{"compound": "Hf2SiGeO8", "space_group": "Immm, No. 71", "method": "HSE06@PBE", "calculated energy band gap [eV]": 3.33}
{"compound": "Ga2PAs", "space_group": "Pmc21", "system": "(110) surface, 6.9 Å film", "method": "RPBE", "calculated energy band gap [eV]": 1.48, "observed": "bulk Ga2PAs (alloy, F-43m): band gap = 2.0 eV (300 K)"}
{"compound": "HfTiO4", "space_group": "P2_1/m, No. 11", "system": "(010) face, d_slab = 3.6 Å", "method": "HSE", "calculated energy band gap [eV]": 5.43, "observed": "HfTiO4 (orthorhombic, Pbcn): optical gap = 3.42 eV (film, annealed, indirect allowed transition, XPS Hf:Ti 0.38:0.62, optical absorption)"}
{"compound": "Pb5SSe2Te2", "space_group": "R3m", "system": "(11-20) surface, 6.6 Å film", "method": "PBE0", "calculated energy band gap [eV]": 1.58}
{"compound": "BN", "space_group": "Fmm2, No. 42", "system": "nanosheet, 4 monolayers", "method": "optB88-vdW", "calculated energy band gap [eV]": 3.71, "observed": "BN (hexagonal, P63/mmc): band gap = 5.9 eV (monolayer, 298 K, approximate value)"}
{"compound": "CdHgS2", "space_group": "P3m1", "method": "HSE06@PBE", "calculated energy band gap [eV]": 1.16}
{"compound": "GeSi2N4", "space_group": "P21/m", "system": "(010) surface, 4.4 Å film", "method": "HSE06@PBE", "calculated energy band gap [eV]": 1.91}
{"compound": "PtPdSi", "space_group": "I-4m2, No. 119", "method": "vdW-DF-cx", "calculated energy band gap [eV]": 0.00}
{"compound": "InAlGa2P4", "space_group": "Cm, No. 8", "system": "(010) face, d_slab = 9.9 Å", "method": "HSE06@PBE", "calculated energy band gap [eV]": 2.19}
{"compound": "SiGe3", "space_group": "P-4m2", "method": "WC", "calculated energy band gap [eV]": 0.19}
{"compound": "Bi2Sb2S3TeSe2", "space_group": "Pm, No. 6", "method": "HSE06@PBE", "calculated energy band gap [eV]": 0.85}
{"compound": "HfS3", "system": "sheet", "method": "vdW-DF2", "calculated energy band gap [eV]": 1.19}